Y2FeC2 (space group C2/m), -3% biaxial strain in the (001) plane by PBEsol => volume 14 Å³ per atom
C$_{6}$H$_{10}$O$_{6}$ (space group C2), external pressure of 2 GPa by TASK => calculated E$_{gap}$ 5.2 eV
copper aluminate spinel, external pressure of 3 GPa by PET-OMat-S (machine-learned potential) => volume 10 Å³ per atom; vs experiment: CuAl2O4 (Fd-3m) at ambient pressure: volume = 9.33 Å³/atom (diffraction)
Cr$_{2}$SrKRbO$_{8}$ (space group R3m), under biaxial strain of +3% in the (0001) plane by PBEsol => m$_{e}$* 2.79 mₑ
cadmium metagermanate (space group R$\bar{3}$c), external pressure of 5 GPa by PBEsol => volume 10 Å³ per atom; vs experiment: CdGeO3 (C2/c) at ambient pressure: volume = 12.98 Å³/atom (diffraction)
intermetallic TaRuCo$_{2}$ (space group I4/mmm) by HSE06 => density of electronic states g(E) within roughly 0.2 eV on either side of the Fermi level 0.467 states/eV per atom, avg. Fermi velocity v$_{F}$ 5.065 10⁵ m/s
tantalum cobalt silicide (Ta$_{2}$CoSi$_{2}$) (space group P4/mbm) by TM => volume 14 Å³ per atom
SnY$_{4}$GeSe$_{2}$ (space group P2/m) by LAK => volume 27 Å³ per atom
GeIrSi (space group Pnma) by r²SCAN => volume 16 Å³ per atom
Al$_{2}$CoSO$_{8}$ (space group Cmmm), under biaxial strain of +0.8% in the (001) plane by PET-OMat-S (machine-learned potential) => energy difference ΔE with respect to the unstrained lattice 1.192 meV atom⁻¹, mean in-plane stress σ$_{∥}$ (positive = tensile) 2.754 GPa
C$_{6}$H$_{4}$N$_{2}$Se (space group P2$_{1}$/c) by r2SCAN+D3(BJ) (remark: doubtful) => m$_{e}$* 2.66 mₑ
Zr3Ru2Cu (space group Cmmm) by LDA => density of electronic states g(E) within roughly 0.2 eV on either side of the Fermi level 0.653 states/eV per atom
TiSn2 (space group Fddd) by HSE06 => E$_{f}$ -0.3 eV/atom
NaHS (space group Aem2), on the lattice of AgHS by rev-vdW-DF2 => m$_{h}$* (harmonic average over directions) 1.100 mₑ
HfNbO₄ (space group Pc, no. 7) by WC (remark: doubtful: it includes the strain energy of another functional's geometry) => E$_{f}$ -3.0 eV/atom
Pd$_{2}$Ir$_{2}$SbAs (space group P4mm) by PBEsol => volume 17 Å³ per atom
chromium zirconium niobium nitride (CrZrNbN$_{3}$) (space group I4mm) by LDA => net spin moment 0.3 μB/atom
HgAgSI (space group Pmma), under biaxial strain of +2.4% in the (001) plane by DSH => calculated E$_{gap}$ 2.8 eV
intermetallic Ti$_{6}$MoCu (space group Pmmm) by BEEF-vdW => volume 16 Å³ per atom
calcium phosphide (Ca$_{5}$P$_{8}$) (space group C2/m), under biaxial strain of +2% in the (001) plane by r²SCAN => m$_{e}$* 0.51 mₑ
Cs$_{2}$SeS$_{2}$ (space group Cmc2$_{1}$), uniaxially strained by -1% along [001] by M06-2X => calculated E$_{gap}$ 4.4 eV
intermetallic Ti$_{3}$WCu$_{2}$ (space group P4/mmm) by WC => density of electronic states g(E) within roughly 0.2 eV on either side of the Fermi level 1.178 states/eV per atom
magnesium cadmium zinc sulfide (Mg$_{2}$Cd$_{2}$Zn$_{3}$S$_{7}$) (space group Cm) by PBEsol => m$_{h}$* (harmonic average over directions) 0.450 mₑ
sodium copper iodide (NaCuI$_{6}$) (space group P$\bar{1}$) by PBEsol => lowest optical phonon frequency at Γ (imaginary shown as negative) 15.75 1/cm
intermetallic Sc$_{4}$FeZn$_{3}$ (space group P4/mmm) by PBEsol => volume 17 Å³ per atom
strontium ruthenium oxide (Sr$_{3}$RuO$_{6}$) (space group R$\bar{3}$) by SevenNet-l3i5 (machine-learned potential) => volume 16 Å³ per atom
GeIn$_{4}$STe$_{6}$ (space group P$\bar{3}$m1) by vdW-DF3-opt1 => density of electronic states g(E) within roughly 0.4 eV on either side of the Fermi level 0.372 states/eV per atom
chromium aluminum carbide (space group R3m) by MACE-MPA-0 (machine-learned potential) => volume 11 Å³ per atom
GaSCl (space group R3m) by HSE06+D3 => compression modulus 24 GPa
silver zinc fluoride (AgZnF$_{3}$) (space group Pm$\bar{3}$m) by SCAN => volume 12 Å³ per atom; vs experiment: volume = 11.77 Å³/atom (diffraction)
intermetallic ScPt$_{2}$Cd (space group P4/mmm) by r²SCAN => lattice constant a 3.425 Å, lattice constant c 5.927 Å, mass per unit volume 13.07 g cm⁻³, average distance from each atom to its closest neighbor 2.833 Å, shortest Pt–neighbor distance in the first coordination shell 2.827 Å, longest Pt–neighbour distance in the first coordination sphere 3.010 Å
CFN (space group I4mm), external pressure of 4 GPa by PET-OMAD-S+D3(BJ) (machine-learned potential) => volume 13 Å³ per atom